DFT results

Compound  Space group  System  measured  Method  Remark  Result
ordered PbSnSe0.5Te1.5  R3m  -  -  r2SCAN  -  formation energy -0.42 eV/atom
ordered Mo0.25W0.75Se2  P-6m2  -  -  HSE06  -  calculated band gap 1.81 eV
NaLiZrF6  P312  -  -  HSE06  doubtful  hole mass (harmonic mean over directions) 8.355 m_e
Sn4O2F2IBr  Cmm2  -  -  SG4  -  mean electron effective mass 0.36 m_e
Ta2AuAl  P4/mmm  -  -  PET-OMat-S (machine-learned potential)  without LO-TO splitting  highest zone-center phonon frequency 329 cm-1
Ag2MgI4  P-42m  -  -  GFN1-xTB (tight binding)  -  calculated band gap 2.70 eV
GaS  P63/mmc  -  GaS (hexagonal, P63/mmc): formation enthalpy = -209.2 kJ/mol (298 K)  r2SCAN+D3(BJ)  -  formation energy -0.45 eV/atom
NiPt3Si8  Pm-3m  -  -  PBEsol+DMFT  -  largest lasting moment of a d shell in the paramagnet 0.043 μB; largest instantaneous moment of a d shell 0.986 μB; mass enhancement of the quasiparticles 1.020
PdAuIn4  P4/mmm  -  -  r2SCAN  -  resistivity times mean free path, ρλ (along c) 11.20 10⁻¹⁶ Ω m²
PdIn  R-3m  -  -  r2SCAN+SOC  -  volume 18.2 Å³/atom
CdHgS2  C2  -  -  r2SCAN  -  calculated smallest direct gap 1.233 eV
ordered Ba1.5Sr0.5GeSe4  Pm  -  -  PBEsol  doubtful  mean electron effective mass 0.36 m_e
YScGe2  Amm2  -  -  AM05  -  formation energy -0.90 eV/atom
FeAl  Imma  +3% equibiaxial strain in (001), other strain components zero  unstrained FeAl (Pm-3m): ordered moment = 0 μB (for Fe)  HSE06  doubtful: it relaxed to a cell whose proportions differ from the given one's by over 8%  density of states within about 0.2 eV of the Fermi level 0.321 states/eV per atom; spin polarisation near the Fermi level -48.45 %; largest spin moment on one atom 2.922 μB; energy relative to the unstrained cell 18.43 meV/atom; mean in-plane stress, positive in tension 6.842 GPa
Li2LaInO4  I-42m  -  -  GAM  -  static dielectric constant 15.9
Y2Rh  R-3m  fixed La2Rh cell  -  r2SCAN  doubtful: it relaxed to a cell whose proportions differ from the given one's by over 8%; without LO-TO splitting  highest zone-center phonon frequency 150 cm-1
9R perovskite BaSiO3  -  under uniaxial strain of -1.5% in the [1-100] direction  -  r2SCAN+D4  -  energy relative to the unstrained cell 2.063 meV/atom; uniaxial stress, positive in tension -3.789 GPa
SrAgI3Br3  P1  -  -  r2SCAN  -  density of states within about 0.4 eV of the Fermi level 0.322 states/eV per atom
ordered Ta0.5Nb0.5C  I4_1/amd  -  -  LDA  doubtful: it includes the strain energy of another functional's geometry  formation energy -0.64 eV/atom
LiRuF6  R-3  -  -  SevenNet-l3i5 (machine-learned potential)  -  volume 14.8 Å³/atom
Hf2TaTi3N6  R32  -  -  PBEsol  -  bulk modulus 294 GPa
MgZn2SSe2  I-4m2  +3% equibiaxial strain in (100), other strain components zero  -  N12-SX  -  calculated smallest direct gap 2.822 eV
AgScGeO4  I-4  -  -  MS1  -  volume 16.7 Å³/atom
Ti2Co3Al  P4/mmm  -  -  AM05  -  formation energy -0.49 eV/atom